Task: estimate the PBEsol result for Rb2CuNiCl6 in P-3m1, #164 ((0001) plane strained biaxially by -1%) (remark: doubtful).
Answer: energy relative to the unstrained cell 0.816 meV/atom and mean in-plane stress, positive in tension -0.497 GPa

Q: What does HSE06+D3 give for CAuClSe in Cmcm, #63?
A: The longest distance from Au to its first shell of neighbours is 1.883 Å.

Task: estimate the SevenNet-0 (machine-learned potential) result for Cd4ZnS4Se in R3m, #160.
Answer: elastic constant C44 11.17 GPa, Poisson's ratio (Hill average) 0.378, longitudinal speed of sound in a polycrystal 3.902 km/s, transverse speed of sound in a polycrystal 1.728 km/s and elastic Debye temperature 196.8 K

Task: estimate the PBEsol result for MnNi4Au in P-1, #2 (remark: not the ground state).
Answer: energy of formation 0.02 eV/atom

Q: What does PBEsol give for CrPt5 in P4/mmm, #123 ((001) plane strained biaxially by -1%)?
A: The strain normal to the (001) plane is 1.071 %.

Task: estimate the LDA result for Pd8Ge in I4/mmm, #139.
Answer: energy of formation -0.19 eV/atom

Q: What does BLYP give for BaCaCdAs2 in Cmc2_1, #36?
A: The hole mass (harmonic mean over directions) is 0.225 m_e.

Task: estimate the r2SCAN result for AgCu2AsSO3 in Cm.
Answer: mean distance from the O site to its 4 nearest neighbours 2.127 Å

Q: What does PBEsol+D3(BJ) give for NaAg2AlH6 in Fm-3m, #225 (remark: doubtful: it includes the strain energy of another functional's geometry)?
A: The energy of formation is 0.35 eV/atom.

Task: estimate the PBEsol result for Fe2P2O7 in C2/m, #12.
Answer: net moment 0.73 μB/atom

Task: estimate the PBEsol result for SrTaBiO6 in P312, #149.
Answer: lowest optical phonon at the zone centre (negative if imaginary) 54.86 cm⁻¹

Q: What does r2SCAN give for anatase TiO2 ((001) plane strained biaxially by -1%)?
A: The energy relative to the unstrained cell is 2.333 meV/atom and the mean in-plane stress, positive in tension is -3.107 GPa.

Q: What does HSE06 give for Sr3Mg2Cu2As4 in P-3m1?
A: The computed smallest direct gap is 1.226 eV and the hole mass (harmonic mean over directions) is 0.175 m_e.

Q: What does LDA (VWN) give for hexagonal ZrO in P-62m?
A: The density of states within about 0.2 eV of the Fermi level is 0.058 states/eV per atom.

Q: What does r²SCAN+rVV10 give for WMo3S2Te6 in Imm2, #44?
A: The volume is 24.1 Å³/atom.

Q: What does PET-MAD-S 1.6 (machine-learned potential) give for Hf2Ti2MoIr3 in I-4m2, #119 ((001) plane strained biaxially by -0.5%)?
A: The volume is 16.2 Å³/atom.

Task: estimate the r²SCANh result for InSb in P4_2/mnm, #136.
Answer: computed smallest direct gap 0.480 eV
As measured, InSb (zincblende, F-43m) has a band gap of 0.17 eV (300 K).

Q: What does r2SCAN give for Nb5WSi4 in P4/mmm, #123?
A: The density of states within about 0.2 eV of the Fermi level is 0.643 states/eV per atom.

Task: estimate the PBEsol result for Fe2Co3Ge in C2/m, #12.
Answer: net moment 1.52 μB/atom

Q: What does HSE06 give for SrO in Pm-3m, #221 (at 10 GPa)?
A: The computed smallest direct gap is 4.312 eV.
Experimentally, SrO (Fm-3m) has a smallest direct gap of 5.79 eV (at X, at an unstated temperature, by optical measurements, on a single crystal).

Q: What does rVV10 give for C20H8Br2Mn2O8S2 in P-1, #2?
A: The lowest optical phonon at the zone centre (negative if imaginary) is 41.95 cm⁻¹.

Task: estimate the WC result for Ba2CrNbO6 in Fm-3m, #225 (remark: not the ground state).
Answer: mean electron mass 0.55 m_e

Task: estimate the HSE06 result for CsRbNaAs in P6_3mc, #186 (at 1 GPa).
Answer: change in volume -7.684 %

Q: What does vdW-DF-C09 give for PtNi4 in I4/mmm, #139?
A: The density of states within about 0.2 eV of the Fermi level is 1.660 states/eV per atom, the spin polarisation near the Fermi level is -72.18 % and the largest spin moment on one atom is 0.657 μB.